First-principles data

With r²SCAN0, we obtain for skutterudite CeRu4P12 a lattice constant a of 8.010 Å. In experiments on CeRu4P12 (Im-3), a = 8.042 Å (polycrystal, X-ray diffraction).

Calculations on A15 V3Ga (Pm-3n) with B3LYP yield a lattice constant a of 4.921 Å. Measurements on it find a = 4.816 Å (A15).

Calculations on tetragonal CsPb2Br5 with vdW-DF3-opt2 yield a lattice constant a of 8.463 Å and a lattice constant c of 14.816 Å. Experimentally, it has a = 8.493, c = 15.179 Å (layered tetragonal, single crystal, 300 K, single-crystal XRD).

With HSE06, we obtain for Re4Si7 (Cm) a lattice constant a of 23.096 Å, a lattice constant b of 3.127 Å, a lattice constant c of 8.272 Å and a cell angle β of 92.85 degrees.

With rVV10, we obtain for alpha-BaZn2As2 (Pnma) a lattice constant a of 10.152 Å, a lattice constant b of 4.315 Å and a lattice constant c of 11.047 Å. As measured, it has a = 10.01, b = 4.246, c = 10.91 Å (diffraction, on the paper's own axes).

With r2SCAN, we obtain for K2PdSe10 (Pbam) a lattice constant a of 8.482 Å, a lattice constant b of 16.718 Å and a lattice constant c of 11.178 Å.

With PBE, we obtain for BiPS4 (Ibca) a lattice constant a of 11.353 Å, a lattice constant b of 10.800 Å and a lattice constant c of 19.914 Å. Measurements on it find a = 10.601, b = 11.112, c = 19.661 Å (diffraction, on the paper's own axes).

Calculations on Sr3Cu2Sc2O5S2 (I4/mmm) with r²SCAN+D3 yield a lattice constant a of 4.054 Å and a lattice constant c of 25.686 Å. When it is measured, a = 4.07, c = 26.02 Å (powder X-ray diffraction).

Calculations on NaBrO3 (P213) with HSE06 yield a lattice constant a of 6.742 Å. Experiment gives it a = 6.707 Å (single crystal, 298.2 K, X-ray diffraction).

Calculations on sodium chlorate (P213) with HSEsol yield a lattice constant a of 6.520 Å. In experiments on NaClO3 (P213), a = 6.576 Å (single crystal, 298.2 K, X-ray diffraction).

Calculations on Heusler Ni2HfAl (Fm-3m) with HSEsol yield a lattice constant a of 6.003 Å. When Ni2HfAl (Fm-3m) is measured, a = 6.08 Å.

Calculations on CaB6 (Pm-3m) with BEEF-vdW yield a lattice constant a of 4.152 Å. Experiment gives it a = 4.148 Å (CaB6 type, X-ray diffraction).

Calculations on spinel mercury indium sulfide with vdW-DF-cx yield a lattice constant a of 10.911 Å. As measured, it has a = 10.812 Å.

With RPBE, we obtain for EuGe2-type strontium digermanide a lattice constant a of 4.213 Å and a lattice constant c of 5.267 Å. As measured, it has a = 4.104, c = 5.165 Å (experimental value quoted from Evers et al.).

With RPBE, we obtain for hexagonal Laves phase YOs2 a lattice constant a of 5.343 Å and a lattice constant c of 8.924 Å. As measured, it has a = 5.303, c = 8.786 Å (MgZn2 type).

Calculations on europium(II) tungstate (I41/a) with r²SCANh yield a lattice constant a of 5.400 Å and a lattice constant c of 11.842 Å. Measurements on EuWO4 (I41/a) find a = 5.411, c = 11.936 Å (scheelite type).